Computed values

Compound & Space group & System & Theory & Remark & Result & expt. \\
\hline
InGaAlBAsN3 & P1 & - & DFT-r2SCAN & doubtful & static k value 15.6 & - \\
NbTaSi2C4 & No. 156 & -1.6% [11-20] uniaxial strain & DFT-PBEsol & - & lowest zone-center optical phonon frequency (negative if imaginary) 71.95 1/cm & - \\
PbGeSiN4 & No. 74 & - & vdW-DF-cx & - & calculated smallest direct gap 0.199 eV & - \\
InGa2Al2As5 & Imm2 & - & DFT (LDA) & - & calculated bandgap 0.80 eV & - \\
Mn2FeSn & F-43m & - & DFT-PBEsol & doubtful & second-order elastic constant C12 126.2 GPa; second-order elastic constant C44 127.4 GPa; highest spin magnetic moment among all atomic sites 2.835 μ_B; Voigt-Reuss-Hill Poisson ratio ν_VRH 0.273; polycrystalline longitudinal elastic wave velocity v_l 5.407 km s⁻¹; transverse sound velocity v_t of the polycrystalline aggregate 3.020 km s⁻¹ & - \\
CsNO3 & No. 160 & - & DFT-PBEsol & - & atomic volume 20.5 Å^3/atom & CsNO3 (P31): volume = 17.70 Å³/atom (diffraction) \\
Na2InYIBr5 & No. 1 & - & DFT-PBEsol & - & lowest zone-center optical phonon frequency (negative if imaginary) 34.49 1/cm; average high-frequency dielectric constant 3.881; mean long-wavelength refractive index 1.970 & - \\
NaTbO2 & No. 141 & ε_biax = +1% in the (001) plane & PET-OMat-S (machine-learned potential) & - & energy difference ΔE with respect to the unstrained lattice 1.882 meV atom⁻¹; half-trace of the in-plane stress tensor (compression negative) 2.117 GPa & - \\